DFT results

PET-OMat-S (machine-learned potential) gives AgCaSi2Zn [I-4m2] an atomic volume of 18.8 A^3/atom. PBEsol predicts that In3AsS3 [Cm] (remark: without LO-TO splitting) has an ω_max(Γ) of 335 cm^-1. optB86b-vdW gives GeNb2Sb2Si [P-4m2] an average DOS within approximately ±0.2 eV of the Fermi level of 0.214 states/eV per atom. HSE06 predicts that cadmium oxide [R3m] (uniaxial strain ε = +1% along [0001]) has an atomic volume of 16.4 A^3/atom. Experimentally, unstrained CdO (Fm-3m) has a volume of 12.95 Å³/atom (diffraction). r2SCAN gives As2Bi4Se3 [P-3m1] an electron band mass of 0.11 mₑ. PBEsol gives Ge4TaV [C2/m] (at a pressure of 20 GPa) an average DOS within approximately ±0.2 eV of the Fermi level of 0.306 states/eV per atom. PBEsol gives Na2Fe2OTe2 [I4/mmm] a second-order elastic constant C13 of 26.65 GPa, a second-order elastic constant C33 of 52.97 GPa, a second-order elastic constant C44 of 13.80 GPa, a maximum atom-resolved spin moment of 3.211 μ_B, a Poisson's ratio (Voigt–Reuss–Hill average) of 0.317 and a polycrystalline longitudinal elastic wave velocity vl of 3.638 km/s. PBEsol predicts that Cd4MgTe5 [R3m] has a min. optical phonon freq. at Γ (imag. as negative) of 20.40 cm^-1. LDA predicts that Bi2SSc3 [Immm] has an atomic volume of 22.3 A^3/atom. PBEsol+D3(BJ) gives Br6Li2NaP [R-3] an E_form of -1.36 eV/atom. r2SCAN predicts that AgAu2Mg2ZnZr2 [P-4m2] has an atomic volume of 18.4 A^3/atom. PBEsol predicts that LaCoAl6 [P4/mmm] has an E_form of -0.37 eV/atom. PBEsol gives AlNi7 [I4/mmm] (under biaxial strain of +0.75% in the (100) plane) (remark: without LO-TO splitting) an ω_max(Γ) of 343 cm^-1. PET-OMat-S (machine-learned potential) predicts that Mg3Zr [P4/mmm] has an atomic volume of 22.2 A^3/atom. PBEsol gives Ag2B2TeS2Se [C2] (+3.6% biaxial strain in the (001) plane, other dimensions held) a static relative permittivity of 13.5. SCAN gives As5Ba3N8O6P [P1] (remark: doubtful: it includes the strain energy of another functional's geometry) an E_form of -1.14 eV/atom. r2SCAN gives t-lanthanum vanadate an E_form of -3.29 eV/atom. r2SCAN predicts that AuCs3K2Sb2 [R-3m] has a static relative permittivity of 12.0. PBE0-1/3 predicts that monoclinic hafnium oxide [P21/c] (strained +2.25% in shear between [001] and [010]) has a calculated direct band gap of 7.261 eV. As measured, unstrained HfO2 (monoclinic, P21/c) has a smallest direct gap of 5.61 eV (powder, 300 K, diffuse reflectance). SevenNet-0 (machine-learned potential) gives Au2InO6Sc [P2/m] an atomic volume of 13.6 A^3/atom. MS-PBEl predicts that HfNbSnC [P-3m1] has an atomic volume of 16.4 A^3/atom. DD-RSH-CAM predicts that Al5N6Sc [P-4m2] (+1.6% biaxial (110) strain at constant perpendicular cell length) has a calculated band gap of 4.57 eV. r2SCAN+rVV10 gives CCrFe2Sn [P4/mmm] (under uniaxial strain of +3% in the [001] direction, other dimensions fixed) a magnetic moment of 1.40 μB/atom. CAM-B3LYP gives Ge2LuNbO8 [I-4] a min. optical phonon freq. at Γ (imag. as negative) of 152.9 cm^-1. PET-OMat-S (machine-learned potential) predicts that BaHgSb2Sr [Cmc21] has an atomic volume of 36.2 A^3/atom. r2SCAN gives quartz (silica) [P3221] (at a pressure of 12 GPa) an atomic volume of 10.4 A^3/atom. Experiment gives SiO2 (P3221) at ambient pressure a volume of 12.55 Å³/atom (diffraction). HSE03 predicts that Ag3Al2Au3GaY3 [Imm2] has an average DOS within approximately ±0.4 eV of the Fermi level of 0.328 states/eV per atom. PBEsol predicts that CaInSe2 [P4/mmm] (remark: without LO-TO splitting) has an ω_max(Γ) of 197 cm^-1. PBEsol gives IrPt2 [I4/mmm] a product of resistivity and electron mean free path in the ab plane of 3.816 10⁻¹⁶ Ω m² and a ρλ figure of merit for c-axis transport of 3.998 10⁻¹⁶ Ω m². r2SCAN predicts that AlCMo [P4/nmm] has a ρλ figure of merit for c-axis transport of 26.45 10⁻¹⁶ Ω m². SevenNet-l3i5 (machine-learned potential) gives CdHf5 [P4/mmm] a GH of 26.93 GPa, a Young's modulus (Voigt–Reuss–Hill average) of 73.68 GPa, a second-order elastic constant C11 of 122.5 GPa, a second-order elastic constant C12 of 79.62 GPa, a second-order elastic constant C13 of 78.32 GPa and a second-order elastic constant C33 of 121.3 GPa. r2SCAN+D3(BJ) gives Mg2O5Zn3 [R3m] a mh* (harmonic average over directions) of 0.891 mₑ.